{"compound": "O4 Si1 Zr1", "space_group": "Cmmm, No. 65", "method": "DFT-LDA", "remark": "without LO-TO splitting", "highest-frequency Γ mode without LO–TO splitting [1/cm]": 851, "measured": "O4 Si1 Zr1 (zircon, tetragonal, I41/amd): highest zone-centre phonon 1008 cm⁻¹ (Raman spectroscopy)"}
{"compound": "Sr2ZnN2", "space_group": "I4/mmm", "system": "+2% biaxial strain in the (001) plane", "method": "PET-MAD-S 1.6 (machine-learned potential)", "remark": "without LO-TO splitting", "highest-frequency Γ mode without LO–TO splitting [1/cm]": 684}
{"compound": "β-indium monoselenide", "space_group": "P6₃/mmc, No. 194", "system": "P = 0.5 GPa", "method": "PBE+D3(BJ)", "remark": "without LO-TO splitting", "highest-frequency Γ mode without LO–TO splitting [1/cm]": 228, "measured": "InSe (P63/mmc) at ambient pressure: highest zone-centre phonon 227 cm⁻¹ (micro-Raman at room temperature)"}
{"compound": "F1 P1 Sn1", "space_group": "P-6m2, No. 187", "method": "WC", "remark": "without LO-TO splitting", "highest-frequency Γ mode without LO–TO splitting [1/cm]": 290}
{"compound": "lead zirconate", "space_group": "P4mm, No. 99", "system": "+1.5% biaxial strain parallel to (001)", "method": "MACE-MPA-0 (machine-learned potential)", "remark": "without LO-TO splitting", "highest-frequency Γ mode without LO–TO splitting [1/cm]": 539}
{"compound": "Ge1 In2 O6 Zn1", "space_group": "P-6m2, No. 187", "method": "MACE-MPA-0 (machine-learned potential)", "remark": "without LO-TO splitting", "highest-frequency Γ mode without LO–TO splitting [1/cm]": 727}
{"compound": "CrZn3As2Cl2", "space_group": "Cmm2", "method": "MACE-MPA-0 (machine-learned potential)", "remark": "without LO-TO splitting", "highest-frequency Γ mode without LO–TO splitting [1/cm]": 270}
{"compound": "Be1 Cd2 Se3", "space_group": "P3m1, No. 156", "method": "PET-OMAD-S (machine-learned potential)", "remark": "without LO-TO splitting", "highest-frequency Γ mode without LO–TO splitting [1/cm]": 517}
{"compound": "In4GaAlAs6", "space_group": "P3m1", "method": "GFN1-xTB (tight binding)", "remark": "without LO-TO splitting", "highest-frequency Γ mode without LO–TO splitting [1/cm]": 323}
{"compound": "Ta1 Ti1 W2", "space_group": "F-43m, No. 216", "method": "DFT (PBEsol)", "remark": "without LO-TO splitting", "highest-frequency Γ mode without LO–TO splitting [1/cm]": 266}
{"compound": "Hg1 Mn1 Se1 Te1", "space_group": "P3m1, No. 156", "method": "SevenNet-0 (machine-learned potential)", "remark": "not the ground state; without LO-TO splitting", "highest-frequency Γ mode without LO–TO splitting [1/cm]": 208}
{"compound": "TaWAl6", "space_group": "P-6m2", "method": "PET-OMat-S (machine-learned potential)", "remark": "without LO-TO splitting", "highest-frequency Γ mode without LO–TO splitting [1/cm]": 367}